Computed values

Within MACE-MPA-0 (machine-learned potential), hexagonal Pu₂O₃ is found to have a volume of 14.8 Å³ per atom. Experimentally, it has a volume of 15.10 Å³/atom (diffraction).
Lu substituting for Nb in WC-type NbN [P-6m2] (1 in 18) was studied in MACE-MPA-0 (machine-learned potential), where its substitution energy equals 0.20 eV.
Within HSE06, Nb14MoRh [P4/mmm] is found to have a density of states within about 0.4 eV of the Fermi level of 0.864 states/eV per atom.
YAg₂In(110) [Fm3̄m, cubic] (4.9 Å film) was studied in MS-PBEl, where its density of states within about 0.2 eV of the Fermi level equals 0.483 states/eV per atom.
Within PBEsol, the Ru(Fe) defect (site 1 of 6) in Fe₆Pt₂PdNi [P4mm, tetragonal] (16.7% Ru) is found to have a lattice constant a of 2.636 Å, a lattice constant c of 18.08 Å, a mean distance from the doped site to its 12 nearest neighbours of 2.626 Å and a change in volume per atom of 0.823 %.
Within PBEsol+DMFT, a (101̄0) surface slab of Ta₂Nb (about 12 Å thick ({211} on the underlying cubic axes), with Cr for the outermost Ta) is found to have a largest lasting moment of a d shell in the paramagnet of 3.311 μB and a largest instantaneous moment of a d shell of 3.644 μB.
Within PBEsol, SrPd₄Si₄ [I4/m, tetragonal] is found to have an elastic constant C33 of 284.5 GPa, an elastic constant C44 of 30.19 GPa, a Poisson's ratio (Hill average) of 0.344, a longitudinal speed of sound in a polycrystal of 5.177 km/s, a transverse speed of sound in a polycrystal of 2.522 km/s and an elastic Debye temperature of 324.6 K.
Within HSE06, Mg₃RuPd₂InGe₂ [Amm2, orthorhombic] is found to have a transverse speed of sound in a polycrystal of 2.305 km/s and an elastic Debye temperature of 300.8 K.
Within HSE06, PdCrO₄(110) [I4₁md, tetragonal] (8.9 Å film) is found to have an ionization energy of 7.84 eV.
Within PET-OMAD-S (machine-learned potential), Hf₃In₅ [Cmmm, orthorhombic] is found to have an elastic Debye temperature of 237.4 K.
TiMoAl₂(100) [Imm2, orthorhombic] (12.2 Å film) was studied in vdW-DF3-opt2, where its work function equals 4.29 eV.
Ca₅Pt₂ [P1̄, triclinic] was studied in HSE06, where its density of states within about 0.4 eV of the Fermi level equals 0.442 states/eV per atom.
The (101) surface of LaGa6 [P4/nbm] (11.8 Å film) was studied in LDA, where its density of states within about 0.2 eV of the Fermi level equals 0.353 states/eV per atom.
FeCoPt(112̄0) [P6̄m2, hexagonal] (4.1 Å film) was studied in AM05 (remark: doubtful: it includes the strain energy of another functional's geometry), where its surface energy equals 2.38 J/m².
The Nb(V) defect in Ti₃VC₂N₂ [P4/mmm, tetragonal] (1 in 4) was studied in SG4 (remark: doubtful: it includes the strain energy of another functional's geometry), where its substitution energy equals -0.30 eV.
W₃Cr₂(110) [P4/mmm, tetragonal] (4.3 Å film) was studied in r2SCAN+rVV10, where its density of states within about 0.2 eV of the Fermi level equals 1.057 states/eV per atom.